{"formula": "Ac4 Cu3 Ir1 O12", "sg": "P-1", "xc": "r²SCAN", "max. atomic moment [μB]": 0.78, "spontaneous magnetization [T]": 0.09, "magnitude of the spin polarization at the Fermi level [%]": 38}
{"formula": "KCu3S3", "sg": "Fmmm", "xc": "r2SCAN+rVV10", "magnetic moment per atom [μB/atom]": 0.00}
{"formula": "As2 Cd1 Sr2", "sg": "Cmc21", "experimental value": "volume = 28.52 Å³/atom (150 K, diffraction)", "xc": "r2SCAN+rVV10", "V/N [Å3/atom]": 28.5}
{"formula": "Li2MgSnSe4", "sg": "I-42m", "xc": "r2SCAN+rVV10", "ΔH_f [eV/atom]": -1.08}
{"formula": "Hg3 S1 Se3 Tl2", "sg": "P-1", "xc": "r2SCAN+rVV10", "magnetic moment per atom [μB/atom]": 0.00}
{"formula": "F6 Li1 Rb1 Si1", "sg": "F-43m", "xc": "r²SCAN", "D_calc [g/cm³]": 3.25, "signed distance to the hull of all other phases (positive above) [meV atom⁻¹]": 79, "cohesive energy [eV/atom]": 4.66}
{"formula": "Mg3 O8 P2", "sg": "R-3m", "experimental value": "Mg3 O8 P2 (P21/c): formation enthalpy = -3780 kJ/mol (powder, 298 K, tabulated thermochemical value)", "xc": "r²SCAN", "ΔH_f [eV/atom]": -2.76}
{"formula": "Cu3 Na1 S3", "sg": "P-31m", "xc": "r²SCAN", "ΔH_f [eV/atom]": -0.51}
{"formula": "Cs2 O3 Se1", "sg": "P-3m1", "xc": "r2SCAN+rVV10", "D_calc [g/cm³]": 4.48, "cohesive energy [eV/atom]": 3.77}
{"formula": "Ac1 Co1 O3", "sg": "Pm-3m", "xc": "r2SCAN+U", "D_calc [g/cm³]": 9.18, "density of states at the Fermi level [per eV per atom]": 0.105}
{"formula": "Be4 C3 Mo1", "sg": "R-3m", "xc": "r²SCAN", "V/N [Å3/atom]": 7.6}
{"formula": "Lu2 Mn1 Pt2", "sg": "Cmce", "xc": "r²SCAN", "max. atomic moment [μB]": 3.88, "spontaneous magnetization [T]": 0.00, "magnitude of the spin polarization at the Fermi level [%]": 0.0, "ferromagnetic stabilization energy relative to the lowest competing magnetic order [meV per magnetic atom]": -127}
{"formula": "Ga2 Gd1 Ir2", "sg": "P4/nmm", "xc": "r²SCAN", "remark": "the magnetic order is undecided", "max. atomic moment [μB]": 7.08, "spontaneous magnetization [T]": 0.00, "magnitude of the spin polarization at the Fermi level [%]": 0.0, "ferromagnetic stabilization energy relative to the lowest competing magnetic order [meV per magnetic atom]": -1}
{"formula": "Li1 Mo1 O2", "sg": "R-3m", "xc": "r2SCAN+U+rVV10", "V/N [Å3/atom]": 10.0}
{"formula": "Au1 Cs2 I7", "sg": "I4/mmm", "xc": "r²SCAN", "V/N [Å3/atom]": 48.5}
{"formula": "B7 Mo1 Nb1 Zr1", "sg": "R-3m", "xc": "GGA-PBE", "B_0 [GPa]": 271}
{"formula": "Br1 La1 Se1", "sg": "R-3m", "xc": "r2SCAN+rVV10", "magnetic moment per atom [μB/atom]": 0.00}
{"formula": "Ba1 F6 Pd1", "sg": "R-3m", "case": "gap: HSE06, wavelength: 589, thickness: 500", "xc": "r2SCAN+rVV10 with independent particles and HSE06's gap", "IPA optical dielectric constant": 2.98}
{"formula": "S1 Sc1 Se1 Y1", "sg": "P63mc", "xc": "GGA-PBE", "B_0 [GPa]": 88}
{"formula": "Ag1 Na2 Nb1 O2", "sg": "P-6m2", "xc": "r²SCAN", "D_calc [g/cm³]": 5.54, "signed distance to the hull of all other phases (positive above) [meV atom⁻¹]": 77, "cohesive energy [eV/atom]": 4.44, "density of states at the Fermi level [per eV per atom]": 0.10}
{"formula": "Mg2 N3 Nb1", "sg": "C2/c", "xc": "GGA-PBE", "magnetic moment per atom [μB/atom]": 0.00}
{"formula": "Na14Cd2O9", "sg": "P-3", "xc": "r²SCAN", "calculated E_g^dir [eV]": 1.97}
{"formula": "Ge1 Mn2 Ru1", "sg": "P4/mmm", "xc": "r²SCAN", "D_calc [g/cm³]": 8.55, "signed distance to the hull of all other phases (positive above) [meV atom⁻¹]": 31, "cohesive energy [eV/atom]": 4.38, "density of states at the Fermi level [per eV per atom]": 0.68}
{"formula": "Ba2Pt10Ag2Hg5", "sg": "C2", "xc": "r²SCAN", "calculated energy band gap [eV]": 0.00}
{"formula": "InAlP2", "sg": "Pna21", "xc": "HSE06 with spin-orbit coupling", "difference between the minimum direct gap and the fundamental gap (HSE06+SOC) [eV]": 0.02}
{"formula": "Cl7 Cr1 Li1 Mo1", "sg": "C2", "xc": "r²SCAN", "remark": "the magnetic order is undecided", "max. atomic moment [μB]": 2.73, "spontaneous magnetization [T]": 0.00, "ferromagnetic stabilization energy relative to the lowest competing magnetic order [meV per magnetic atom]": -15}
{"formula": "As2 Yb1 Zn2", "sg": "P-3m1", "xc": "r²SCAN", "ΔH_f [eV/atom]": -0.80}
{"formula": "TbAu2Ga7", "sg": "I4/mmm", "xc": "r²SCAN", "ΔH_f [eV/atom]": -0.34}
{"formula": "Rh7 Sn6 Tm4", "sg": "Im-3m", "xc": "GGA-PBE", "remark": "4f moments left out", "magnetic moment per atom [μB/atom]": 0.00}
{"formula": "Ti3Ru", "sg": "Pm-3n", "xc": "GGA-PBE", "D_calc [g/cm³]": 6.43, "signed distance to the hull of all other phases (positive above) [meV atom⁻¹]": 109, "cohesive energy [eV/atom]": 5.92, "density of states at the Fermi level [per eV per atom]": 1.29}
{"formula": "C15 CaNi2", "xc": "GGA-PBEsol", "V/N [Å3/atom]": 14.7}
{"formula": "Ac1 Ga2 Ru2", "sg": "I4/mmm", "xc": "r²SCAN", "relative excess of N(E) just below E_F over N(E) just above [%]": 45, "density of states on the low-DOS side of the Fermi energy [per eV per atom]": 0.45}